r2SCANh run on MnSb4Se7 (C2/m), neutral v_Se (next to 1 Mn and 3 Sb), 36-atom cell (remark: not the ground state) finished: calculated max. energy gap near EF = 1.095 eV, calculated occupied-unoccupied gap = 1.095 eV, M_tot per cell = 15 μ_B, maximum local spin moment = 4.494 μ_B
GW (G0W0 from PBEsol) run on GeSeTe (C2), neutral Ge vacancy, 36-atom cell finished: calculated max. energy gap near EF = 0.902 eV, calculated occupied-unoccupied gap = 0.902 eV
HISS run on rock-salt SnTe (Fm-3m), Ta substituting for Sn, 1 in 16 (remark: doubtful) finished: calculated max. energy gap near EF = 0.421 eV, calculated occupied-unoccupied gap = 0.421 eV [experiment: undoped SnTe (Fm-3m): band gap = 0.18 eV]
DFT-HSE06 run on FrMnBr3 (P6_3/mmc) (remark: not the ground state) finished: calculated max. energy gap near EF = 3.825 eV, calculated occupied-unoccupied gap = 3.825 eV, maximum local spin moment = 4.651 μ_B
DFT-HSE06 run on YRhZn4 (F-43m), La substituting for Y, 1 in 4 finished: calculated max. energy gap near EF = 0.349 eV, calculated occupied-unoccupied gap = 0.349 eV
DD-RSH-CAM run on Zn3Al2Te6 (R3), neutral Zn vacancy, 33-atom cell (remark: doubtful) finished: calculated max. energy gap near EF = 1.399 eV
DFT-HSE06 run on post-perovskite MgGeO3, Mo_Mg, 1 in 6 (remark: doubtful: the moment doesn't fit the electron count, so bands are partly filled on this k-mesh) finished: calculated max. energy gap near EF = 2.807 eV, calculated occupied-unoccupied gap = 0.000 eV, M_tot per cell = 2.25 μ_B, maximum local spin moment = 1.921 μ_B [experiment: undoped MgGeO3 (Pbca): optical gap = 5.68 eV (polycrystal, 295 K, diffuse reflectance)]
DFT-HSE06 run on kesterite Cu2ZnGeS4, Ca_Zn, 1 in 5 finished: calculated max. energy gap near EF = 2.021 eV, calculated occupied-unoccupied gap = 2.021 eV [experiment: undoped Cu2ZnGeS4 (I-4): band gap = 2.11 eV (10 K, optical transmission)]